MgSO4 (Cmcm): calculated and measured properties

Bulk modulus
- calculated, DFT-LDA: 84.26 GPa
- calculated, GGA-PBEsol: 73.25 GPa
- calculated, r²SCAN: 77 GPa
- calculated, r²SCAN+rVV10: 81 GPa
- calculated, PET-OMAD-S (machine-learned potential): 69.82 GPa
- calculated, GGA-PBE: 65 GPa
- calculated, r²SCAN+U+rVV10: 81 GPa
- lab: 64.11 GPa (neutron powder diffraction to 6.4 GPa at room temperature)

Thermal expansion at 300 K
- calculated, GGA-PBEsol: 12.87 10⁻⁶/K
- calculated, r²SCAN: 11.98 10⁻⁶/K
- calculated, PET-OMAD-S (machine-learned potential): 13.52 10⁻⁶/K
- calculated, DFT-LDA: 10.97 10⁻⁶/K
- lab: 12.5 10⁻⁶/K (300 K, neutron powder diffraction)

Formation energy
- calculated, DFT-LDA: -2.323 eV/atom
- calculated, r²SCAN: -2.123 eV/atom
- calculated, r²SCAN0: -2.173 eV/atom
- calculated, RPA@r²SCAN: -2.153 eV/atom
- calculated, SevenNet-0 (machine-learned potential): -1.973 eV/atom
- calculated, HSE: -2.03 eV/atom
- calculated, HSEsol: -2.131 eV/atom
- calculated, r²SCAN+U+rVV10: -2.211 eV/atom
- calculated, GGA-PBE: -1.958 eV/atom
- calculated, MACE-MPA-0 (machine-learned potential): -2.127 eV/atom
- calculated, r²SCAN+rVV10: -2.176 eV/atom
- calculated, GGA-PBEsol: -2.055 eV/atom
- calculated, the RPA on formation and cohesion (on r²SCAN's orbitals): -2.13 eV/atom
- lab: -1284.9 kJ/mol, or -2.2195 eV/atom (formation enthalpy, 298 K)
- lab: -1289 kJ/mol, or -2.226 eV/atom (formation enthalpy, powder, 298.15 K, HCl solution calorimetry by Ko and Daut)

Density
- calculated, GGA-PBE: 2.901 g/cm³
- calculated, r²SCAN0: 3.07 g/cm³
- calculated, HSEsol: 3.06 g/cm³
- calculated, r²SCAN: 3.02 g/cm³
- calculated, GGA-PBEsol: 3.016 g/cm³
- calculated, HSE: 2.74 g/cm³
- calculated, r²SCAN+U+rVV10: 3.07 g/cm³
- calculated, r²SCAN+rVV10: 3.07 g/cm³
- lab: 2.93 g/cm³
- lab: 2.96 g/cm³ (orthorhombic)

Volume
- calculated, PET-OMat-S (machine-learned potential): 11.53 Å³/atom
- calculated, r²SCAN0: 10.84 Å³/atom
- calculated, DFT-LDA: 10.59 Å³/atom
- calculated, GGA-PBE: 11.48 Å³/atom
- calculated, r²SCAN+U+rVV10: 10.84 Å³/atom
- calculated, r²SCAN: 11.03 Å³/atom
- calculated, GGA-PBEsol: 11.15 Å³/atom
- calculated, PET-MAD-S 1.6 (machine-learned potential): 11.02 Å³/atom
- calculated, HSEsol: 10.88 Å³/atom
- calculated, PBEsol+U: 11.11 Å³/atom
- calculated, PET-OMAD-S (machine-learned potential): 11.12 Å³/atom
- calculated, SevenNet-0 (machine-learned potential): 12.45 Å³/atom
- calculated, HSE: 11.2 Å³/atom
- calculated, CHGNet 0.3.0 (machine-learned potential): 11.41 Å³/atom
- lab: 10.96 Å³/atom (4 K, diffraction)
- lab: 11.03 Å³/atom (300 K, diffraction)